Relaxed structures from a DFT study of Co on Mo's site in MoSe2 (P63/mmc)

They can include metastable forms and reference structures, such as a clean host or a free molecule. Learned potentials proposed many of the starting structures, and made any amorphous part.

A periodic cell (CoMo17Se36, charge -2, net moment 5 μB), relaxed in DD-RSH-CAM:
54
Lattice="9.916 0 0 4.958 8.5875 0 0 0 13.0926" pbc="T T T"
Se 1.711 0.916 1.626
Se 4.974 0.939 1.602
Se 8.246 0.944 1.64
Se 6.616 3.809 1.65
Se 9.912 3.901 1.62
Se 4.953 6.683 1.647
Se 8.277 6.694 1.598
Se 11.562 6.71 1.605
Se 3.266 3.795 1.667
Mo 3.374 1.837 3.271
Mo 6.56 1.885 3.269
Co 9.935 1.925 3.27
Mo 4.951 4.765 3.27
Mo 8.24 4.857 3.269
Mo 11.54 4.87 3.269
Mo 6.662 7.567 3.271
Mo 9.918 7.639 3.27
Mo 13.185 7.598 3.271
Se 1.715 0.914 4.917
Se 4.976 0.938 4.938
Se 8.247 0.942 4.9
Se 3.265 3.796 4.872
Se 6.617 3.809 4.888
Se 9.912 3.896 4.916
Se 4.953 6.682 4.894
Se 8.278 6.691 4.941
Se 11.562 6.708 4.935
Se 3.305 1.908 8.173
Se 6.613 1.908 8.175
Se 9.917 1.91 8.176
Se 4.956 4.77 8.176
Se 8.264 4.77 8.175
Se 11.567 4.77 8.173
Se 6.609 7.634 8.175
Se 9.916 7.635 8.178
Se 13.222 7.636 8.174
Mo 1.658 0.956 9.815
Mo 4.962 0.961 9.816
Mo 8.267 0.958 9.816
Mo 3.306 3.818 9.816
Mo 6.614 3.819 9.816
Mo 9.919 3.823 9.817
Mo 4.961 6.683 9.816
Mo 8.264 6.681 9.816
Mo 11.575 6.681 9.815
Se 3.304 1.907 11.459
Se 6.613 1.907 11.458
Se 9.918 1.909 11.456
Se 4.957 4.769 11.456
Se 8.263 4.77 11.457
Se 11.569 4.77 11.458
Se 6.61 7.634 11.457
Se 9.918 7.633 11.453
Se 13.222 7.635 11.457

A periodic cell (CoMo17Se36, charge -3, net moment 4 μB), relaxed in DD-RSH-CAM with forces of up to 0.25 eV/Å left:
54
Lattice="9.916 0 0 4.958 8.5875 0 0 0 13.0926" pbc="T T T"
Se 1.668 0.904 1.635
Se 4.959 0.947 1.606
Se 8.255 0.917 1.636
Se 6.627 3.815 1.649
Se 9.923 3.913 1.619
Se 8.285 6.696 1.607
Se 11.559 6.71 1.582
Se 3.28 3.804 1.663
Se 4.965 6.68 1.655
Mo 3.352 1.862 3.271
Mo 6.543 1.885 3.268
Co 9.904 2.024 3.269
Mo 4.952 4.764 3.271
Mo 8.273 4.843 3.269
Mo 11.547 4.874 3.269
Mo 6.678 7.564 3.273
Mo 9.93 7.636 3.27
Mo 13.156 7.553 3.272
Se 1.677 0.902 4.912
Se 4.963 0.947 4.933
Se 8.255 0.915 4.902
Se 3.278 3.805 4.878
Se 6.628 3.814 4.888
Se 9.923 3.908 4.92
Se 4.964 6.679 4.891
Se 8.288 6.693 4.933
Se 11.558 6.707 4.958
Se 3.304 1.905 8.17
Se 6.614 1.903 8.169
Se 9.917 1.908 8.174
Se 4.959 4.768 8.174
Se 8.263 4.769 8.173
Se 11.568 4.769 8.172
Se 6.609 7.633 8.17
Se 9.916 7.634 8.177
Se 13.223 7.636 8.168
Mo 1.659 0.952 9.814
Mo 4.962 0.96 9.816
Mo 8.264 0.954 9.815
Mo 3.307 3.816 9.815
Mo 6.616 3.813 9.815
Mo 9.92 3.823 9.817
Mo 4.961 6.682 9.816
Mo 8.262 6.681 9.816
Mo 11.578 6.68 9.815
Se 3.303 1.904 11.461
Se 6.615 1.903 11.464
Se 9.918 1.906 11.457
Se 4.96 4.766 11.457
Se 8.262 4.769 11.458
Se 11.571 4.77 11.458
Se 6.611 7.635 11.461
Se 9.919 7.633 11.455
Se 13.223 7.636 11.461

A periodic cell (CoMo17Se36, charge -1), relaxed in DD-RSH-CAM with forces of up to 0.35 eV/Å left:
54
Lattice="9.916 0 0 4.958 8.5875 0 0 0 13.0926" pbc="T T T"
Se 4.968 0.949 1.616
Se 3.307 3.834 1.639
Se 6.579 3.852 1.626
Se 8.311 6.657 1.594
Se 11.533 6.668 1.567
Se 1.664 0.95 1.702
Se 8.272 0.974 1.721
Se 9.907 3.729 1.709
Se 4.974 6.749 1.651
Co 9.919 1.799 3.287
Mo 3.377 1.943 3.272
Mo 6.531 1.974 3.274
Mo 4.942 4.818 3.272
Mo 8.205 4.801 3.269
Mo 11.597 4.842 3.273
Mo 6.728 7.587 3.269
Mo 9.935 7.604 3.266
Mo 13.119 7.568 3.263
Se 8.283 0.97 4.83
Se 9.906 3.709 4.781
Se 1.672 0.937 4.854
Se 4.967 0.944 4.925
Se 3.304 3.837 4.907
Se 6.579 3.857 4.921
Se 8.315 6.656 4.938
Se 4.969 6.758 4.878
Se 11.536 6.679 4.965
Se 3.306 1.912 8.178
Se 6.611 1.912 8.178
Se 9.917 1.909 8.177
Se 4.957 4.776 8.177
Se 8.264 4.771 8.178
Se 11.567 4.771 8.177
Se 6.612 7.635 8.179
Se 9.917 7.639 8.181
Se 13.221 7.638 8.178
Mo 1.657 0.96 9.816
Mo 4.962 0.963 9.817
Mo 8.268 0.961 9.816
Mo 3.308 3.824 9.816
Mo 6.613 3.824 9.816
Mo 9.92 3.819 9.816
Mo 4.962 6.686 9.817
Mo 8.268 6.683 9.817
Mo 11.573 6.684 9.816
Se 3.305 1.912 11.456
Se 6.612 1.912 11.456
Se 9.918 1.908 11.456
Se 4.956 4.775 11.454
Se 8.264 4.769 11.455
Se 11.567 4.77 11.455
Se 6.612 7.636 11.455
Se 9.918 7.636 11.453
Se 13.221 7.637 11.456

A periodic cell (CoMo17Se36, charge -1, net moment 2 μB), relaxed in DD-RSH-CAM with forces of up to 0.15 eV/Å left:
54
Lattice="9.916 0 0 4.958 8.5875 0 0 0 13.0926" pbc="T T T"
Se 1.714 0.895 1.636
Se 4.97 0.933 1.598
Se 6.598 3.834 1.632
Se 9.889 3.881 1.635
Se 8.296 6.684 1.601
Se 11.545 6.69 1.591
Se 8.266 0.961 1.692
Se 3.281 3.808 1.657
Se 4.964 6.706 1.653
Mo 3.37 1.875 3.27
Mo 6.53 1.931 3.272
Co 9.948 1.902 3.275
Mo 4.949 4.78 3.269
Mo 8.222 4.833 3.266
Mo 11.549 4.835 3.27
Mo 6.702 7.576 3.272
Mo 9.929 7.625 3.269
Mo 13.158 7.58 3.267
Se 8.264 0.963 4.847
Se 1.716 0.889 4.907
Se 4.968 0.931 4.943
Se 3.281 3.808 4.882
Se 6.6 3.835 4.905
Se 9.896 3.871 4.901
Se 4.962 6.704 4.886
Se 8.3 6.676 4.937
Se 11.548 6.691 4.946
Se 3.305 1.909 8.178
Se 6.611 1.91 8.178
Se 9.916 1.909 8.178
Se 4.956 4.772 8.178
Se 8.263 4.77 8.178
Se 11.567 4.77 8.177
Se 6.61 7.632 8.178
Se 9.916 7.635 8.18
Se 13.222 7.635 8.178
Mo 1.657 0.957 9.816
Mo 4.961 0.96 9.817
Mo 8.268 0.959 9.816
Mo 3.307 3.82 9.816
Mo 6.613 3.821 9.816
Mo 9.92 3.821 9.817
Mo 4.961 6.683 9.816
Mo 8.267 6.682 9.816
Mo 11.574 6.682 9.816
Se 3.304 1.908 11.456
Se 6.612 1.909 11.454
Se 9.917 1.908 11.454
Se 4.956 4.772 11.454
Se 8.262 4.77 11.455
Se 11.568 4.77 11.455
Se 6.611 7.633 11.454
Se 9.917 7.633 11.453
Se 13.222 7.635 11.455

A periodic cell (CoMo17Se36, charge -1, net moment 2 μB), relaxed in DD-RSH-CAM with forces of up to 0.14 eV/Å left:
54
Lattice="9.916 0 0 4.958 8.5875 0 0 0 13.0926" pbc="T T T"
Se 1.677 0.906 1.643
Se 4.958 0.936 1.595
Se 9.889 3.902 1.633
Se 4.964 6.661 1.635
Se 8.284 6.709 1.604
Se 11.55 6.702 1.593
Se 8.292 0.962 1.708
Se 3.277 3.805 1.658
Se 6.632 3.813 1.653
Mo 3.346 1.863 3.268
Mo 6.536 1.89 3.273
Co 9.966 1.952 3.269
Mo 4.957 4.757 3.27
Mo 11.562 4.848 3.271
Mo 8.26 4.871 3.27
Mo 13.19 7.546 3.268
Mo 6.646 7.56 3.271
Mo 9.92 7.649 3.27
Se 8.29 0.962 4.832
Se 1.674 0.903 4.894
Se 4.954 0.935 4.947
Se 3.276 3.804 4.881
Se 6.632 3.814 4.889
Se 9.892 3.903 4.911
Se 4.963 6.661 4.905
Se 8.285 6.707 4.936
Se 11.553 6.703 4.946
Se 3.304 1.908 8.177
Se 6.611 1.908 8.176
Se 9.915 1.909 8.179
Se 4.956 4.769 8.177
Se 8.262 4.771 8.177
Se 11.567 4.77 8.176
Se 6.609 7.632 8.178
Se 9.916 7.635 8.179
Se 13.222 7.634 8.177
Mo 1.656 0.957 9.815
Mo 4.961 0.959 9.816
Mo 8.267 0.958 9.816
Mo 3.307 3.819 9.816
Mo 6.614 3.819 9.816
Mo 9.919 3.822 9.816
Mo 4.961 6.681 9.816
Mo 8.267 6.682 9.816
Mo 11.573 6.682 9.815
Se 3.303 1.907 11.455
Se 6.612 1.907 11.455
Se 9.916 1.908 11.453
Se 4.957 4.768 11.455
Se 8.262 4.77 11.454
Se 11.568 4.77 11.454
Se 6.609 7.632 11.453
Se 9.917 7.633 11.453
Se 13.222 7.633 11.454

A periodic cell (CoMo17Se36, charge -1, net moment 2 μB), relaxed in DD-RSH-CAM:
54
Lattice="9.916 0 0 4.958 8.5875 0 0 0 13.0926" pbc="T T T"
Se 1.702 0.898 1.624
Se 4.963 0.939 1.611
Se 8.24 0.942 1.633
Se 9.901 3.92 1.611
Se 4.96 6.682 1.64
Se 8.283 6.699 1.595
Se 11.564 6.697 1.615
Se 3.282 3.8 1.654
Se 6.624 3.809 1.651
Mo 3.355 1.86 3.269
Mo 6.551 1.879 3.271
Co 9.945 1.95 3.269
Mo 4.951 4.765 3.27
Mo 11.557 4.836 3.271
Mo 8.254 4.859 3.27
Mo 6.659 7.576 3.269
Mo 9.915 7.636 3.27
Mo 13.19 7.593 3.27
Se 1.7 0.898 4.914
Se 4.961 0.937 4.929
Se 8.241 0.942 4.904
Se 3.282 3.799 4.886
Se 6.624 3.809 4.889
Se 9.902 3.919 4.931
Se 4.961 6.682 4.9
Se 8.283 6.698 4.944
Se 11.564 6.697 4.925
Se 3.304 1.908 8.177
Se 6.612 1.907 8.176
Se 9.916 1.909 8.178
Se 4.956 4.769 8.179
Se 8.262 4.77 8.177
Se 11.568 4.77 8.176
Se 6.609 7.633 8.178
Se 9.916 7.635 8.18
Se 13.222 7.635 8.176
Mo 1.657 0.957 9.816
Mo 4.962 0.96 9.816
Mo 8.267 0.957 9.816
Mo 3.307 3.818 9.816
Mo 6.614 3.818 9.815
Mo 9.919 3.822 9.816
Mo 4.961 6.683 9.816
Mo 8.265 6.682 9.816
Mo 11.575 6.682 9.816
Se 3.304 1.907 11.456
Se 6.613 1.907 11.456
Se 9.916 1.909 11.454
Se 4.957 4.768 11.453
Se 8.262 4.769 11.453
Se 11.569 4.77 11.455
Se 6.61 7.633 11.454
Se 9.918 7.632 11.452
Se 13.222 7.634 11.455

A periodic cell (CoMo17Se36, charge +1, net moment 2 μB), relaxed in DD-RSH-CAM with forces of up to 0.11 eV/Å left:
54
Lattice="9.916 0 0 4.958 8.5875 0 0 0 13.0926" pbc="T T T"
Se 4.963 0.939 1.586
Se 3.294 3.812 1.644
Se 6.609 3.819 1.635
Se 4.958 6.675 1.631
Se 8.3 6.703 1.593
Se 11.55 6.695 1.579
Se 1.671 0.91 1.669
Se 8.277 0.959 1.706
Se 9.889 3.866 1.664
Mo 3.366 1.88 3.27
Mo 6.525 1.909 3.272
Co 9.996 1.961 3.27
Mo 4.949 4.764 3.27
Mo 11.575 4.846 3.269
Mo 8.229 4.86 3.271
Mo 13.175 7.55 3.267
Mo 6.665 7.558 3.268
Mo 9.934 7.645 3.269
Se 8.277 0.958 4.834
Se 1.67 0.909 4.873
Se 3.293 3.813 4.896
Se 6.61 3.819 4.907
Se 9.891 3.868 4.872
Se 4.958 6.674 4.905
Se 8.3 6.704 4.945
Se 4.961 0.936 4.955
Se 11.553 6.696 4.958
Se 3.302 1.907 8.18
Se 6.611 1.906 8.179
Se 9.914 1.906 8.181
Se 4.956 4.769 8.181
Se 8.262 4.769 8.181
Se 11.568 4.769 8.18
Se 6.609 7.633 8.181
Se 9.916 7.634 8.184
Se 13.221 7.633 8.18
Mo 1.655 0.958 9.817
Mo 4.961 0.96 9.816
Mo 8.266 0.958 9.816
Mo 3.308 3.819 9.816
Mo 6.614 3.818 9.816
Mo 9.919 3.819 9.815
Mo 4.96 6.683 9.816
Mo 8.266 6.683 9.816
Mo 11.574 6.682 9.817
Se 9.916 7.634 11.448
Se 3.303 1.908 11.453
Se 6.611 1.907 11.453
Se 9.913 1.908 11.451
Se 4.956 4.77 11.452
Se 8.262 4.769 11.451
Se 11.566 4.769 11.452
Se 6.609 7.633 11.452
Se 13.22 7.635 11.453

A periodic cell (CoMo17Se36, charge +1), relaxed in DD-RSH-CAM with forces of up to 0.18 eV/Å left:
54
Lattice="9.916 0 0 4.958 8.5875 0 0 0 13.0926" pbc="T T T"
Se 1.684 0.89 1.632
Se 4.953 0.946 1.619
Se 3.288 3.809 1.645
Se 6.619 3.813 1.634
Se 9.901 3.926 1.609
Se 4.959 6.667 1.626
Se 8.278 6.695 1.601
Se 11.556 6.699 1.599
Se 8.279 0.94 1.679
Mo 3.325 1.886 3.271
Mo 6.568 1.906 3.269
Co 9.961 1.982 3.269
Mo 4.957 4.765 3.27
Mo 8.269 4.831 3.271
Mo 11.545 4.829 3.269
Mo 6.647 7.563 3.268
Mo 9.922 7.642 3.269
Mo 13.19 7.562 3.269
Se 1.684 0.891 4.907
Se 4.955 0.945 4.92
Se 8.28 0.939 4.859
Se 3.287 3.81 4.895
Se 6.62 3.812 4.906
Se 9.9 3.928 4.931
Se 4.96 6.667 4.912
Se 8.277 6.697 4.938
Se 11.555 6.698 4.939
Se 3.305 1.907 8.181
Se 6.61 1.905 8.18
Se 9.916 1.907 8.181
Se 4.957 4.769 8.182
Se 8.262 4.77 8.181
Se 11.568 4.769 8.179
Se 6.609 7.631 8.182
Se 9.916 7.633 8.182
Se 13.222 7.633 8.18
Mo 1.656 0.957 9.817
Mo 4.962 0.958 9.816
Mo 8.268 0.957 9.816
Mo 3.308 3.819 9.816
Mo 6.614 3.818 9.816
Mo 9.92 3.821 9.815
Mo 4.961 6.682 9.817
Mo 8.266 6.681 9.816
Mo 11.573 6.682 9.815
Se 3.304 1.907 11.453
Se 6.612 1.906 11.453
Se 9.915 1.908 11.451
Se 4.957 4.768 11.451
Se 8.262 4.771 11.451
Se 11.567 4.771 11.451
Se 6.61 7.631 11.451
Se 9.916 7.632 11.45
Se 13.22 7.633 11.453

A periodic cell (CoMo17Se36, charge -3), relaxed in DD-RSH-CAM with forces of up to 0.15 eV/Å left:
54
Lattice="9.916 0 0 4.958 8.5875 0 0 0 13.0926" pbc="T T T"
Se 1.761 0.928 1.559
Se 8.178 0.944 1.571
Se 4.97 0.956 1.592
Se 11.53 6.64 1.645
Se 4.969 6.711 1.641
Se 3.273 3.874 1.68
Se 6.63 3.89 1.671
Se 8.313 6.63 1.665
Se 9.907 3.565 1.996
Co 9.929 1.366 3.024
Mo 6.671 7.647 3.24
Mo 13.168 7.63 3.244
Mo 3.396 1.948 3.255
Mo 6.517 1.974 3.255
Mo 4.951 4.816 3.29
Mo 9.927 7.65 3.296
Mo 8.22 4.823 3.393
Mo 11.582 4.843 3.382
Se 8.346 1.093 4.738
Se 1.594 1.07 4.756
Se 4.969 0.974 4.945
Se 3.322 3.837 4.932
Se 6.568 3.846 4.947
Se 4.968 6.76 4.88
Se 8.255 6.771 4.95
Se 11.588 6.768 4.966
Se 9.902 4 5.121
Se 3.305 1.919 8.18
Se 6.612 1.919 8.18
Se 9.916 1.917 8.176
Se 4.957 4.787 8.176
Se 8.265 4.78 8.167
Se 11.566 4.781 8.166
Se 6.608 7.646 8.181
Se 9.918 7.645 8.178
Se 13.224 7.649 8.179
Mo 1.656 0.97 9.824
Mo 4.963 0.969 9.823
Mo 8.268 0.97 9.825
Mo 3.306 3.833 9.821
Mo 6.614 3.833 9.821
Mo 9.919 3.832 9.813
Mo 4.961 6.693 9.823
Mo 8.267 6.686 9.818
Mo 11.573 6.688 9.818
Se 3.308 1.923 11.463
Se 6.611 1.922 11.465
Se 9.917 1.922 11.466
Se 4.957 4.781 11.464
Se 8.267 4.776 11.463
Se 11.562 4.778 11.463
Se 6.614 7.641 11.462
Se 9.917 7.638 11.46
Se 13.219 7.643 11.465

A periodic cell (CoMo17Se36, charge -3, net moment 2 μB), relaxed in DD-RSH-CAM with forces of up to 0.19 eV/Å left:
54
Lattice="9.916 0 0 4.958 8.5875 0 0 0 13.0926" pbc="T T T"
Se 1.721 0.937 1.646
Se 4.972 0.958 1.61
Se 6.598 3.847 1.647
Se 9.901 3.901 1.621
Se 8.301 6.703 1.592
Se 11.54 6.711 1.577
Se 8.227 0.961 1.66
Se 3.288 3.832 1.666
Se 4.965 6.762 1.701
Mo 3.391 1.893 3.285
Mo 6.527 1.924 3.28
Co 9.962 1.902 3.265
Mo 4.948 4.802 3.28
Mo 8.226 4.867 3.265
Mo 11.563 4.894 3.268
Mo 6.759 7.614 3.293
Mo 9.925 7.632 3.281
Mo 13.081 7.601 3.29
Se 1.737 0.926 4.936
Se 8.22 0.954 4.915
Se 3.28 3.839 4.889
Se 9.899 3.841 4.875
Se 6.607 3.851 4.901
Se 4.964 6.752 4.878
Se 4.977 0.958 4.955
Se 8.313 6.675 4.967
Se 11.529 6.688 4.983
Se 3.306 1.909 8.18
Se 6.612 1.909 8.179
Se 9.916 1.911 8.18
Se 4.957 4.773 8.18
Se 8.263 4.768 8.182
Se 11.566 4.769 8.181
Se 6.609 7.634 8.179
Se 9.915 7.636 8.184
Se 13.221 7.639 8.177
Mo 1.658 0.957 9.821
Mo 4.962 0.961 9.826
Mo 8.266 0.959 9.823
Mo 3.307 3.82 9.824
Mo 6.612 3.819 9.824
Mo 9.918 3.822 9.827
Mo 4.96 6.684 9.823
Mo 8.264 6.681 9.824
Mo 11.574 6.681 9.823
Se 3.303 1.907 11.469
Se 6.615 1.907 11.471
Se 9.917 1.907 11.467
Se 4.957 4.773 11.467
Se 8.261 4.769 11.469
Se 11.568 4.771 11.469
Se 6.609 7.636 11.466
Se 9.917 7.632 11.463
Se 13.221 7.637 11.467

A periodic cell (CoMo17Se36, charge -3, net moment 2 μB), relaxed in DD-RSH-CAM with forces of up to 0.20 eV/Å left:
54
Lattice="9.916 0 0 4.958 8.5875 0 0 0 13.0926" pbc="T T T"
Se 1.663 0.924 1.638
Se 4.933 0.935 1.584
Se 8.224 0.929 1.643
Se 9.915 3.91 1.618
Se 4.96 6.675 1.647
Se 8.278 6.719 1.587
Se 11.558 6.694 1.597
Se 3.305 3.809 1.651
Se 6.663 3.799 1.673
Mo 6.507 1.829 3.267
Mo 3.371 1.878 3.27
Co 9.928 1.978 3.271
Mo 4.967 4.759 3.27
Mo 11.588 4.846 3.268
Mo 8.309 4.9 3.269
Mo 6.665 7.566 3.271
Mo 9.903 7.644 3.269
Mo 13.161 7.558 3.272
Se 1.665 0.925 4.902
Se 8.224 0.927 4.894
Se 3.303 3.811 4.887
Se 6.664 3.797 4.862
Se 9.914 3.908 4.921
Se 4.961 6.673 4.897
Se 11.557 6.69 4.942
Se 4.936 0.935 4.954
Se 8.28 6.718 4.953
Se 3.303 1.906 8.171
Se 6.613 1.904 8.17
Se 9.916 1.909 8.175
Se 4.96 4.77 8.174
Se 8.264 4.77 8.173
Se 11.568 4.769 8.172
Se 6.608 7.633 8.171
Se 9.915 7.635 8.177
Se 13.223 7.637 8.168
Mo 1.658 0.954 9.815
Mo 4.961 0.961 9.817
Mo 8.265 0.955 9.816
Mo 3.308 3.817 9.816
Mo 6.615 3.815 9.816
Mo 9.919 3.823 9.818
Mo 4.96 6.683 9.817
Mo 8.262 6.681 9.816
Mo 11.577 6.681 9.814
Se 3.302 1.906 11.463
Se 6.615 1.904 11.464
Se 9.916 1.907 11.459
Se 4.961 4.768 11.459
Se 8.262 4.769 11.459
Se 11.57 4.77 11.459
Se 6.609 7.635 11.461
Se 9.919 7.632 11.455
Se 13.221 7.635 11.461

A periodic cell (CoMo17Se36, charge -2, net moment 1 μB), relaxed in DD-RSH-CAM with forces of up to 0.13 eV/Å left:
54
Lattice="9.916 0 0 4.958 8.5875 0 0 0 13.0926" pbc="T T T"
Se 1.808 0.887 1.531
Se 8.167 0.94 1.573
Se 4.968 0.953 1.6
Se 4.951 6.711 1.646
Se 8.319 6.651 1.627
Se 11.532 6.668 1.637
Se 3.251 3.845 1.699
Se 6.625 3.871 1.683
Se 9.901 3.754 1.827
Co 9.978 1.479 3.077
Mo 6.698 7.612 3.239
Mo 3.38 1.885 3.267
Mo 6.531 1.931 3.264
Mo 4.942 4.807 3.292
Mo 13.159 7.641 3.25
Mo 9.923 7.655 3.292
Mo 8.23 4.872 3.364
Mo 11.534 4.871 3.361
Se 1.669 0.998 4.822
Se 8.315 1.06 4.806
Se 4.978 0.965 4.948
Se 3.287 3.819 4.917
Se 6.585 3.836 4.932
Se 4.958 6.755 4.875
Se 8.264 6.766 4.971
Se 11.579 6.77 4.961
Se 9.897 4.014 5.07
Se 3.304 1.916 8.184
Se 6.613 1.917 8.185
Se 9.916 1.915 8.185
Se 4.955 4.783 8.183
Se 8.262 4.778 8.177
Se 11.566 4.779 8.176
Se 6.607 7.644 8.187
Se 9.916 7.643 8.186
Se 13.222 7.646 8.184
Mo 1.657 0.966 9.828
Mo 4.962 0.968 9.825
Mo 8.267 0.967 9.828
Mo 3.305 3.83 9.822
Mo 6.613 3.83 9.824
Mo 9.918 3.831 9.819
Mo 4.96 6.691 9.825
Mo 8.265 6.686 9.822
Mo 11.573 6.687 9.822
Se 3.307 1.92 11.464
Se 6.61 1.918 11.466
Se 9.917 1.92 11.466
Se 4.955 4.778 11.464
Se 8.265 4.775 11.464
Se 11.564 4.776 11.465
Se 6.612 7.638 11.464
Se 9.916 7.638 11.46
Se 13.219 7.641 11.466

A periodic cell (CoMo17Se36, charge -2, net moment 3 μB), relaxed in DD-RSH-CAM with forces of up to 0.20 eV/Å left:
54
Lattice="9.916 0 0 4.958 8.5875 0 0 0 13.0926" pbc="T T T"
Se 1.751 0.925 1.612
Se 4.965 0.954 1.614
Se 8.202 0.963 1.632
Se 9.894 3.913 1.633
Se 8.281 6.72 1.602
Se 11.558 6.714 1.623
Se 3.279 3.823 1.675
Se 6.62 3.83 1.667
Se 4.956 6.715 1.659
Co 9.996 1.905 3.244
Mo 3.37 1.867 3.284
Mo 6.537 1.895 3.28
Mo 4.953 4.795 3.282
Mo 8.239 4.902 3.281
Mo 11.547 4.867 3.281
Mo 6.67 7.6 3.282
Mo 13.175 7.615 3.281
Mo 9.912 7.657 3.283
Se 1.744 0.932 4.944
Se 8.23 0.975 4.899
Se 3.279 3.825 4.889
Se 6.621 3.831 4.897
Se 9.897 3.901 4.919
Se 4.956 6.718 4.906
Se 11.561 6.713 4.942
Se 4.967 0.954 4.953
Se 8.278 6.719 4.964
Se 3.304 1.909 8.183
Se 6.612 1.907 8.182
Se 9.915 1.909 8.185
Se 4.955 4.772 8.184
Se 8.263 4.77 8.182
Se 11.566 4.77 8.181
Se 6.608 7.635 8.184
Se 9.916 7.635 8.186
Se 13.22 7.638 8.181
Mo 1.657 0.957 9.825
Mo 4.961 0.961 9.824
Mo 8.265 0.958 9.825
Mo 3.306 3.82 9.824
Mo 6.613 3.819 9.823
Mo 9.918 3.823 9.825
Mo 4.959 6.684 9.824
Mo 8.264 6.681 9.823
Mo 11.574 6.681 9.823
Se 3.304 1.908 11.466
Se 6.612 1.908 11.467
Se 9.916 1.909 11.466
Se 4.956 4.77 11.463
Se 8.261 4.77 11.464
Se 11.568 4.771 11.466
Se 6.609 7.633 11.465
Se 9.916 7.632 11.461
Se 13.22 7.635 11.466

A periodic cell (CoMo17Se36, charge -2, net moment 3 μB), relaxed in DD-RSH-CAM:
54
Lattice="9.916 0 0 4.958 8.5875 0 0 0 13.0926" pbc="T T T"
Se 1.701 0.914 1.625
Se 4.961 0.941 1.603
Se 8.235 0.935 1.639
Se 9.914 3.908 1.623
Se 4.958 6.676 1.643
Se 8.28 6.705 1.594
Se 11.56 6.706 1.602
Se 3.276 3.802 1.664
Se 6.633 3.803 1.654
Mo 3.362 1.849 3.27
Mo 6.555 1.868 3.269
Co 9.919 1.931 3.267
Mo 4.959 4.761 3.27
Mo 8.257 4.875 3.27
Mo 11.554 4.868 3.269
Mo 6.657 7.568 3.269
Mo 9.915 7.644 3.27
Mo 13.181 7.578 3.271
Se 1.7 0.915 4.912
Se 4.963 0.94 4.936
Se 8.236 0.933 4.901
Se 3.276 3.802 4.876
Se 6.634 3.802 4.884
Se 9.913 3.907 4.917
Se 4.96 6.676 4.897
Se 8.28 6.704 4.945
Se 11.56 6.703 4.938
Se 3.304 1.908 8.174
Se 6.612 1.907 8.175
Se 9.917 1.91 8.176
Se 4.957 4.769 8.177
Se 8.264 4.77 8.175
Se 11.568 4.77 8.174
Se 6.609 7.635 8.175
Se 9.916 7.636 8.179
Se 13.223 7.636 8.174
Mo 1.658 0.957 9.816
Mo 4.962 0.961 9.817
Mo 8.267 0.958 9.816
Mo 3.307 3.818 9.816
Mo 6.615 3.818 9.816
Mo 9.92 3.823 9.817
Mo 4.962 6.683 9.816
Mo 8.265 6.682 9.816
Mo 11.575 6.681 9.815
Se 3.304 1.907 11.459
Se 6.613 1.906 11.459
Se 9.917 1.909 11.457
Se 4.958 4.768 11.456
Se 8.263 4.77 11.457
Se 11.569 4.771 11.457
Se 6.61 7.635 11.457
Se 9.918 7.633 11.454
Se 13.222 7.635 11.457

A periodic cell (CoMo17Se36, net moment 3 μB), relaxed in DD-RSH-CAM with forces of up to 0.11 eV/Å left:
54
Lattice="9.916 0 0 4.958 8.5875 0 0 0 13.0926" pbc="T T T"
Se 1.7 0.899 1.633
Se 4.96 0.936 1.593
Se 3.291 3.813 1.647
Se 6.62 3.817 1.642
Se 9.893 3.898 1.631
Se 4.962 6.683 1.639
Se 8.289 6.699 1.606
Se 11.549 6.694 1.588
Se 8.245 0.941 1.681
Mo 3.354 1.879 3.269
Mo 6.532 1.897 3.272
Co 9.973 1.935 3.27
Mo 4.955 4.768 3.27
Mo 11.57 4.838 3.27
Mo 8.257 4.852 3.269
Mo 6.67 7.586 3.27
Mo 9.928 7.641 3.27
Mo 13.17 7.563 3.268
Se 1.699 0.896 4.905
Se 4.956 0.934 4.947
Se 8.244 0.942 4.859
Se 3.291 3.812 4.892
Se 6.62 3.818 4.899
Se 9.896 3.897 4.909
Se 4.962 6.682 4.899
Se 8.29 6.697 4.933
Se 11.551 6.695 4.95
Se 3.304 1.908 8.18
Se 6.611 1.908 8.179
Se 9.915 1.909 8.179
Se 4.957 4.771 8.179
Se 8.262 4.771 8.179
Se 11.567 4.77 8.178
Se 6.609 7.632 8.179
Se 9.915 7.634 8.182
Se 13.221 7.634 8.179
Mo 1.655 0.958 9.816
Mo 4.961 0.959 9.816
Mo 8.268 0.959 9.816
Mo 3.308 3.82 9.816
Mo 6.614 3.82 9.816
Mo 9.919 3.821 9.816
Mo 4.961 6.682 9.816
Mo 8.265 6.682 9.816
Mo 11.573 6.682 9.816
Se 3.303 1.908 11.454
Se 6.611 1.908 11.453
Se 9.915 1.909 11.453
Se 4.957 4.77 11.453
Se 8.261 4.77 11.453
Se 11.568 4.77 11.453
Se 6.609 7.633 11.453
Se 9.916 7.633 11.45
Se 13.221 7.634 11.453
